First-principles data

As measured, NaNbO3 (Pbcm) has a smallest direct gap of 4.45 eV (295 K, spectroscopic ellipsometry).
Task: estimate the G₀W₀@r2SCAN result for P-phase NaNbO3 in Pbcm (on the r2SCAN structure).
Answer: calculated minimum vertical gap between the valence and conduction bands 4.19 eV

Q: What does DFT-PBE give for Zn4Si2O7(OH)2·H2O in Imm2?
A: The calculated minimum vertical gap between the valence and conduction bands is 3.37 eV.

As measured, CaZn2N2 (P-3m1) has a band gap of 1.98 eV (trigonal, isostructural to CaMg2N2, ceramic, 10 K, photoluminescence).
Task: estimate the HSEsol result for CaZn2N2 in P-3m1.
Answer: calculated minimum vertical gap between the valence and conduction bands 1.98 eV

In the lab, Ba5Nb4O15 (P-3m1) shows a smallest direct gap of 3.9 eV (powder, diffuse reflectance).
Task: estimate the DFT-HSE06 result for hexagonal perovskite Ba₅Nb₄O₁₅.
Answer: calculated minimum vertical gap between the valence and conduction bands 4.26 eV

In the lab, Ru2Ge3 (P-4c2) shows a band gap of 0.34 eV (tetragonal high-temperature phase, high-temperature phase, gap derived from resistivity, resistivity vs temperature).
Task: estimate the rVV10 result for Ru2Ge3 in P-4c2.
Answer: calculated minimum vertical gap between the valence and conduction bands 0.46 eV

Task: estimate the CAM-B3LYP result for AgPd(IO3)3 in P-1 (on the r2SCAN structure).
Answer: calculated minimum vertical gap between the valence and conduction bands 6.62 eV

Measurements on KVO3 (Pbcm) find a band gap of 3.1 eV (powder, 295 K, diffuse reflectance).
Task: estimate the revPBE+D3 result for orthorhombic potassium metavanadate in Pbcm.
Answer: calculated minimum vertical gap between the valence and conduction bands 3.07 eV

Task: estimate the BLYP result for gamma-germanium nitride in Fd3̄m.
Answer: calculated minimum vertical gap between the valence and conduction bands 1.41 eV

Task: estimate the QSGW result for rhombohedral perovskite cesium germanium bromide (geometry: r2SCAN-rVV10).
Answer: calculated minimum vertical gap between the valence and conduction bands 2.70 eV

Experiment gives TiO2 (I41/amd) a smallest direct gap of 3.5 eV (anatase).
Q: What does DFT (LDA) give for anatase titanium dioxide?
A: The calculated minimum vertical gap between the valence and conduction bands is 2.44 eV.

When GaF3 (R-3c) is measured, the band gap is 9.8 eV.
Q: What does r2SCAN0 give for GaF3 in R-3c?
A: The calculated minimum vertical gap between the valence and conduction bands is 9.38 eV.

Task: estimate the DFT-PBE result for orthorhombic barium zinc oxysulfide in Cmcm.
Answer: calculated minimum vertical gap between the valence and conduction bands 2.29 eV

Experiment gives Pb7Bi4Se13 (C2/m) a band gap of 0.29 eV (monoclinic).
Task: estimate the CAM-B3LYP result for monoclinic Pb₇Bi₄Se₁₃ in C2/m (geometry: r2SCAN-rVV10).
Answer: calculated minimum vertical gap between the valence and conduction bands 3.17 eV

As measured, Tl3PS4 (Pnma) has a band gap of 2.0 eV (from S K emission and absorption edges, error 0.2 eV, X-ray emission and absorption).
Task: estimate the DFT-HSE06 result for orthorhombic thallium tetrathiophosphate in Pnma (geometry: r2SCAN-rVV10).
Answer: calculated minimum vertical gap between the valence and conduction bands 2.63 eV

Q: What does HSEsol give for tetragonal thallium indium ditelluride?
A: The calculated minimum vertical gap between the valence and conduction bands is 0.93 eV.

In the lab, ZrSe2 (P-3m1) shows a smallest direct gap of 1.61 eV.
Task: estimate the DFT-HSE06 result for 1T-zirconium diselenide in P3̄m1 (geometry: r2SCAN-rVV10).
Answer: calculated minimum vertical gap between the valence and conduction bands 1.80 eV

Q: What does HSEsol give for rock salt neodymium nitride (remark: 4f levels left out)?
A: The calculated minimum vertical gap between the valence and conduction bands is 0.55 eV.

In experiments on NaInO2 (R-3m), the band gap is 3.9 eV (rhombohedral delafossite, powder, diffuse reflectance spectroscopy).
Q: What does G₀W₀@r2SCAN give for rhombohedral sodium indate in R3̄m (at the r2SCAN geometry)?
A: The calculated minimum vertical gap between the valence and conduction bands is 4.34 eV.

Experimentally, MnI2 (P-3m1) has a band gap of 4.4 eV (film, 1 layer, scanning tunnelling microscopy and spectroscopy).
Task: estimate the r2SCAN0 result for CdI2-type manganese(II) iodide (geometry from r2SCAN+U with rVV10 dispersion).
Answer: calculated minimum vertical gap between the valence and conduction bands 4.82 eV

Q: What does DFT-HSE06 give for pyrite-type MnSe2 in Pa-3?
A: The calculated minimum vertical gap between the valence and conduction bands is 1.99 eV.

Q: What does r2SCANh give for marcasite-type osmium diphosphide (at the r2SCAN geometry)?
A: The calculated minimum vertical gap between the valence and conduction bands is 1.76 eV.

Q: What does r2SCANh give for monoclinic Tl₃CuNb₂Se₁₂ in P2₁/c?
A: The calculated minimum vertical gap between the valence and conduction bands is 1.77 eV.

Experimentally, BiSBr (Pnma) has a smallest direct gap of 1.97 eV (nanostructure, diffuse reflectance).
Q: What does r2SCAN, corrected for spin-orbit coupling give for demicheleite-(Br) (bismuth sulfobromide) in Pnma?
A: The calculated minimum vertical gap between the valence and conduction bands is 1.69 eV.

Q: What does HSEsol give for monoclinic Y₂Mo₄O₁₅ in P2₁/c?
A: The calculated minimum vertical gap between the valence and conduction bands is 5.01 eV.